Computed values

When HgCd₂Se₃ (Cc) is calculated with r2SCAN+SOC (remark: doubtful: it includes the strain energy of another functional's geometry), the formation enthalpy is -0.6 eV/atom.
We ran DFT (r2SCAN) on trigonal BaSi2 (P-3m1) (at 2 GPa) and found that its volume is 25 A^3/atom. Experiment gives BaSi2 (P-3m1) at ambient pressure a volume of 25.20 Å³/atom (diffraction).